{"formula": "AgAl2IS3", "sg": "Cm, no. 8", "xc": "HSE06", "theoretical minimum direct band gap [eV]": 2.916}
{"formula": "Ba2MnWO6", "sg": "I4/mmm", "xc": "PBEsol", "remark": "not the ground state", "G_H [GPa]": 51.61, "Young's modulus (Voigt–Reuss–Hill average) [GPa]": 134.4, "maximum local spin moment [μ_B]": 4.161, "polycrystalline Poisson's ratio ν (Hill average)": 0.302, "longitudinal wave velocity of the polycrystalline aggregate [km/s]": 4.920, "aggregate shear-wave velocity V_S [km/s]": 2.620, "observed": "Ba2MnWO6 (cubic double perovskite, Fm-3m): ordered moment = 4.5 μB (for Mn, 2 K, neutron powder diffraction)"}
{"formula": "C2H12Ga2N2", "sg": "P21/c, no. 14", "case": "pressurized to 8 GPa", "xc": "DSH", "theoretical minimum direct band gap [eV]": 6.869}
{"formula": "MoFeIr2", "sg": "Pmmm", "xc": "LDA", "remark": "not the ground state; doubtful: it includes the strain energy of another functional's geometry", "ΔH_f [eV per atom]": -0.16}
{"formula": "NbPdSi", "sg": "Pnma, no. 62", "case": "uniaxial [100] strain of +2%, laterally clamped", "xc": "r2SCAN", "electronic density of states near the Fermi level (within about 0.4 eV) [states/eV per atom]": 0.526, "strain energy E_s [meV atom⁻¹]": 5.418, "σ_uniaxial (tensile > 0) [GPa]": 5.606}
{"formula": "KLiTe2Zn", "sg": "I-4m2, no. 119", "xc": "PBEsol", "volume [Å3/atom]": 27.7}
{"formula": "AgAs4BC4", "sg": "P-43m, no. 215", "xc": "HSE06", "theoretical minimum direct band gap [eV]": 3.627, "hole eff. mass (directional harmonic avg.) [m₀]": 2.244, "median ħω of optical transitions [eV]": 5.260}
{"formula": "V2Fe", "sg": "I4/mmm", "xc": "LDA", "magnetic moment [μB/atom]": 0.04}
{"formula": "SrZn2Sn2", "sg": "P21/m", "xc": "PBEsol", "volume [Å3/atom]": 23.7}
{"formula": "PtSSe3Ta", "sg": "P3m1, no. 156", "xc": "r2SCAN+D3(BJ)", "volume [Å3/atom]": 21.6}
{"formula": "AlCu2Pt3", "sg": "Cmmm, no. 65", "xc": "optB88-vdW", "ΔH_f [eV per atom]": -0.54}
{"formula": "CdO8SrW2", "sg": "I-4, no. 82", "xc": "PET-MAD-S 1.6 (machine-learned potential)", "G_H [GPa]": 27.63, "Young's modulus (Voigt–Reuss–Hill average) [GPa]": 75.20, "second-order elastic constant C11 [GPa]": 143.2, "second-order elastic constant C12 [GPa]": 73.10, "second-order elastic constant C13 [GPa]": 63.52, "second-order elastic constant C33 [GPa]": 126.3}